Formula & Symmetry & Case & Method & Cell volume per atom [Å³ per atom] & expt. \\
\hline
monoclinic ScInAlN3 & P21 & - & PET-MAD-S 1.6+D3(BJ) (machine-learned potential) & 13.1 & - \\
rhombohedral In2GaAlO6 & R3 & - & MACE-MPA-0 (machine-learned potential) & 11.0 & - \\
SnGe2S2O4 & P1 & - & GGA-PBEsol & 17.6 & - \\
Ag2HgI4 & I-4 & +2.4% biaxial strain in the (001) plane & GFN1-xTB (tight binding) & 38.1 & unstrained Ag2HgI4 (I-4): volume = 36.01 Å³/atom (diffraction) \\
CuPt-ordered InGaSb2 & R3m & - & PBE+D3(BJ) & 32.4 & - \\
HfSi3C2Ge2 & P3m1 & - & vdW-DF-cx & 15.2 & - \\
beta-Si3N4 & P63/m & - & r²SCAN & 10.4 & volume = 10.39 Å³/atom (200 K, diffraction) \\
rhombohedral BePbSTe & R3m & +1.2% uniaxial strain along [11-20] & rev-vdW-DF2 & 23.1 & - \\
tetragonal ZnPbO2 & P4mm & +1% uniaxial strain along [100] & rev-vdW-DF2 & 16.4 & - \\
hexagonal TiB2 & - & - & GGA-PBEsol & 8.4 & volume = 8.55 Å³/atom (diffraction) \\
tetragonal CdSnMgO3 & P4mm & at 6 GPa & PBE+D3(BJ) & 13.0 & - \\
Sr3Hg3As2P & P-6 & - & GGA-PBE & 26.9 & - \\
cubic LiTaRu2 & Fm-3m & - & MACE-MPA-0 (machine-learned potential) & 14.4 & - \\
CuAu-type InGaAs2 & - & - & r²SCAN & 25.5 & - \\
PbSnO2 & P4/nmm & - & vdW-DF-C09 & 19.0 & - \\
GeBr4 & P21/c & at 1 GPa & rev-vdW-DF2 & 31.0 & GeBr4 (P21/c) at ambient pressure: volume = 34.68 Å³/atom (93 K, diffraction) \\